As measured, Cr2N (P-31m) has a volume of 9.97 Å³/atom (diffraction). trigonal chromium heminitride (P-31m, #162) was studied in BEEF-vdW, where its volume equals 10.0 Å³/atom.
In experiments on Sb (R-3m), the longitudinal speed of sound is 3140 m/s, or 3.14 km/s (α-As type), the transverse speed of sound is 1800 m/s (295 K) and the Debye temperature is 201 K (rhombohedral, mean characteristic temperature). rhombohedral elemental antimony was studied in revPBE+D3, where its longitudinal speed of sound equals 3.75 km/s, its transverse speed of sound equals 2.26 km/s and its Debye temperature equals 226 K.
As measured, BiVO4 (I41/amd) has a volume of 14.63 Å³/atom (diffraction). tetragonal zircon BiVO4 (I41/amd) was studied in vdW-DF-cx, where its volume equals 14.3 Å³/atom.
Experiment gives Ta2Al (P42/mnm) a = 9.828, c = 5.232 Å (Nb2Al type). σ-Ta2Al (P42/mnm) was studied in optB88-vdW, where its lattice constant a equals 9.918 Å and its lattice constant c equals 5.208 Å.
When TbPO4 (I41/amd) is measured, the volume is 12.18 Å³/atom (diffraction). tetragonal terbium(III) phosphate (I41/amd, #141) was studied in PBE, where its volume equals 12.4 Å³/atom.
In experiments on Cs (Im-3m), the C44 is 1.48 GPa (bcc, single crystal, 78 K). Within r2SCAN+D4, bcc caesium is found to have an elastic constant C33 of 2.2 GPa, an elastic constant C44 of 1.3 GPa and an elastic constant C66 of 1.3 GPa.
Measurements on Nb2Mg4O9 (P-3c1) find a static permittivity of 12.4 (powder, microwave dielectric measurement). Within B3LYP, corundum-type Nb2Mg4O9 is found to have a static dielectric constant of 14.0.
monoclinic strontium yttrium niobate (P21/c, #14) was studied in revPBE (remark: of the electrons alone, at long wavelengths), where its refractive index equals 2.13 and its birefringence equals 0.0109.
Experimentally, WNa3O4Cl (P4/nmm) has a = 7.518, c = 5.36 Å (293 K, diffraction). Within r2SCAN+rVV10, tetragonal WNa3O4Cl (P4/nmm, #129) is found to have a lattice constant a of 7.419 Å and a lattice constant c of 5.271 Å.
Experiment gives Fe2As (P4/nmm) a = 3.634, c = 5.985 Å (Cu2Sb type). tetragonal diiron arsenide (P4/nmm, #129) was studied in HSEsol, where its lattice constant a equals 3.694 Å and its lattice constant c equals 6.040 Å.
Within HSEsol, matlockite-type bismuth(III) oxyiodide is found to have a formation energy of -0.98 eV/atom.
In the lab, Al2Ca (Fd-3m) shows a Young's modulus of 85.5 GPa (nanoindentation) and a C11 of 97 GPa. C15 Al2Ca (Fd-3m, #227) was studied in r2SCANh, where its isotropic shear modulus equals 45.8 GPa, its isotropic Young's modulus equals 110 GPa, its isotropic Poisson's ratio equals 0.199, its elastic constant C11 equals 124 GPa, its elastic constant C12 equals 29.0 GPa and its elastic constant C13 equals 29.0 GPa.